{"formula": "KLaPdO3", "sg": "C2/m", "xc": "r²SCAN+rVV10", "remark": "without LO-TO splitting", "top optical phonon [cm-1]": 620}
{"formula": "tetragonal zinc nickel cyanide", "sg": "I-4m2", "measured": "ZnNi(CN)4 (P42/mcm): highest zone-centre phonon 2214 cm⁻¹ (powder, Raman spectroscopy)", "xc": "r2SCAN meta-GGA", "remark": "without LO-TO splitting", "top optical phonon [cm-1]": 2262}
{"formula": "monoclinic gallium(III) phosphate", "sg": "Cc", "xc": "r2SCAN meta-GGA", "remark": "without LO-TO splitting", "top optical phonon [cm-1]": 1181}
{"formula": "orthorhombic GeOsS", "sg": "Pmn2_1", "xc": "DFT (PBEsol)", "remark": "without LO-TO splitting", "top optical phonon [cm-1]": 455}